- Cd3BeS4 in Pmn21, temperature: 300: Boltzmann equation in r2SCAN orientationally averaged κ_lat at 300 K from r2SCAN 5.6 W/m·K, minimum over directions of the lattice thermal conductivity κl at 300 K from r2SCAN Boltzmann transport 5.30 W/m·K, ratio of κL in the most conductive direction to that in the least conductive at 300 K (Boltzmann transport, r²SCAN) 1.10, r2SCAN Boltzmann-equation mean phonon linewidth relative to frequency at 300 K 1.23 %, r2SCAN BTE coherent share of κ_lat at 300 K 1.86 %
- NbSe3 in P21/m: r2SCAN+rVV10 plasma frequency along the a axis 0.91 eV, ωp,b 2.84 eV, ωp,c 0.55 eV, free-carrier plasma frequency along the direction where it is highest 2.84 eV
- ordered Mg₀.₅Hg₀.₂₅Zn₀.₂₅S in I-42m: G0W0 with the Wannier-Mott model (from r2SCAN) (remark: with the binding by the Wannier-Mott model) calculated Eg^opt (G0W0+BSE) 3.22 eV, lowest G₀W₀-BSE excitation energy at Q = 0 3.22 eV
- LaSr₂N₂ in R-3m, (0001) surface plane: r²SCAN work function Φ 3.40 eV
- Al₂SiS in I-42d: Boltzmann equation in r2SCAN r2SCAN BTE coherent share of κ_lat at 300 K 1.30 %, ratio of κL in the most conductive direction to that in the least conductive at 300 K (Boltzmann transport, r²SCAN) 1.02, minimum over directions of the lattice thermal conductivity κl at 300 K from r2SCAN Boltzmann transport 23.66 W/m·K, r2SCAN Boltzmann-equation mean phonon linewidth relative to frequency at 300 K 0.85 %, average κL at 300 K (BTE, r2SCAN) 24.00 W/m·K, direction-averaged κL (r2SCAN, 300 K, 20 nm grains) 5.98 W/m·K
- CaMnSi in P4/nmm: HSE (remark: without scattering by spins, k-mesh untested) lattice contribution to the a-axis thermal conductivity at 300 K (HSE06 + BTE) 9.73 W/m·K, κL along b at 300 K (BTE, HSE06) 9.73 W/m·K, c-axis κl at T = 300 K obtained by solving the BTE at the HSE06 level 6.82 W/m·K, directionally averaged lattice thermal conductivity κL of the isotopically pure crystal at 300 K from the HSE06 phonon BTE 8.96 W/m·K, lattice thermal conductivity along the most conductive direction at 300 K from the Boltzmann transport equation with HSE06 9.73 W/m·K
- Zn5Se4S in I-4: r2SCAN+rVV10 calculated lowest direct bandgap 2.02 eV [experimental value: ZnS0.2Se0.8 (P63mc): band gap 2.84 eV (nanostructure, UV-vis absorption edge)]
- ordered Ti₂Ga₂.₅Al₀.₅ in P4/m, (310) surface plane: r²SCAN work function Φ 4.20 eV